DFT results

At the DFT (PBE) level, K2CuAs (No. 63) (pressure: 1.5 GPa) (remark: doubtful) shows a relative permittivity ε_r (electronic contribution, averaged over directions) of 6.709 and a mean long-wavelength refractive index of 2.590.
According to DFT (PBE), Dy7Co3B8 (No. 191) has a lattice parameter a of 9.018 Å and a unit cell dimension c of 3.739 Å.
At the revPBE level, Sr2RuHfO6 (No. 123) (remark: doubtful: it includes the strain energy of another functional's geometry) shows a ΔH_f of -2.4 eV/atom.
According to DFT (PBEsol), SnSi7 (No. 115) has a Debye temperature (elastic) of 494.8 K.
According to DFT (PBE), Li2InPb (Fm-3m) has a mean atomic volume of 21 Å³/atom.
At the r2SCAN+rVV10 level, HfZr2O6 (No. 5) ([100] axis strained uniaxially by +2.4%) shows a conduction-band effective mass of 0.62 m_0.
Experiment gives TiRu (Pm-3m) a volume of 14.47 Å³/atom (diffraction). At the PET-MAD-S 1.6 (machine-learned potential) level, B2 TiRu shows a mean atomic volume of 15 Å³/atom.
At the r2SCAN+rVV10 level, Al3PAs2 (No. 156) shows a conduction-band effective mass of 0.32 m_0.
According to DFT (PBEsol), an ultrathin sheet of PtO2 has a harmonic average of the effective mass of holes over crystal directions of 2.451 m_0.
According to PET-OMAD-S (machine-learned potential), CdZn2O3 (No. 186) ([0001] axis strained uniaxially by +1.6%) has a mean atomic volume of 13 Å³/atom.
According to WC, an ultrathin sheet of RuPO3 has a magnetic moment of 0.2 μB per atom.
At the RPBE level, Ag3ClBr2 (No. 164) shows a second-order elastic constant C33 of 34.40 GPa and a second-order elastic constant C44 of 7.33 GPa.
According to DFT (PBEsol), WN2 (No. 194) has a G_VRH of 239.0 GPa, a VRH Young's modulus of 592.9 GPa, a second-order elastic constant C11 of 608.5 GPa, a second-order elastic constant C12 of 197.7 GPa and a second-order elastic constant C13 of 222.8 GPa.
In the lab, Ir (Fm-3m) shows a bulk modulus of 355 GPa. According to r2SCAN meta-GGA, fcc Ir has an incompressibility of 380 GPa.
At the r2SCAN meta-GGA level, Sc3InGa2N6 (No. 156) shows a mean atomic volume of 11 Å³/atom.
At the DFT (PBE) level, Nb8AsP7 (No. 5) shows a shortest bond length from P to its first coordination sphere of 2.522 Å and a longest P bond length in the first coordination shell of 2.576 Å.